How well do first-principles methods describe CeNiGe2 (Cmcm)?

Band gap. Calculations give 0.00 eV with r2SCAN. Experiment gives 0 eV (a metal, no gap).

Volume. Calculations give 18.67 Å³/atom with r2SCAN. In the lab it is 18.65 Å³/atom (diffraction).